Computed values

According to revPBE, SrCaTi2O6 (Cmcm, No. 63) has a volume per atom of 12.0 Å³/atom. At the PET-MAD-S 1.6 (machine-learned potential) level, CaPbTi2O6 (Pmm2) (at 2.5 GPa) (remark: doubtful: it relaxed to a cell whose proportions differ from the given one's by over 8%) shows a volume per atom of 12.0 Å³/atom. In experiments on GaN (P63mc), the volume is 11.52 Å³/atom (diffraction). According to GFN1-xTB (tight binding), NaCl-type gallium mononitride has a volume per atom of 11.0 Å³/atom. At the vdW-DF-C09 level, Ta3Mg (Pm-3n, No. 223) shows a volume per atom of 18.0 Å³/atom. When unstrained WS2 (P63/mmc) is measured, the volume is 17.68 Å³/atom (diffraction). At the r2SCAN+D3(BJ)-ATM level, WS2 (P63/mmc) (+3% biaxial strain in the (0001) plane) shows a volume per atom of 19.1 Å³/atom. At the PBE+D4 level, Cd5ZnS3Se3 (P3m1, No. 156) (-0.5% (0001) biaxial strain) shows a volume per atom of 26.0 Å³/atom. Experimentally, Zr3N4 (I-43d) has a volume of 10.94 Å³/atom (diffraction). At the PET-OMAD-S (machine-learned potential) level, spinel trizirconium tetranitride shows a volume per atom of 13.3 Å³/atom. According to PBE+D3(BJ), MgSnO2 (P4mm, No. 99) has a volume per atom of 17.1 Å³/atom. When unstrained MoN (P63mc) is measured, the volume is 10.01 Å³/atom (diffraction). According to SevenNet-l3i5 (machine-learned potential), NiAs-type MoN (P63/mmc) (+1.6% biaxial strain in the (11-20) plane) has a volume per atom of 10.3 Å³/atom. At the rev-vdW-DF2 level, AlBN2 (P-62m, No. 189) (at 4 gigapascals) shows a volume per atom of 10.2 Å³/atom. At the rev-vdW-DF2 level, WCrP2I2 (P-6m2, No. 187) shows a volume per atom of 20.0 Å³/atom. According to revPBE, Ag2YInS4 (I-4, No. 82) has a volume per atom of 27.0 Å³/atom.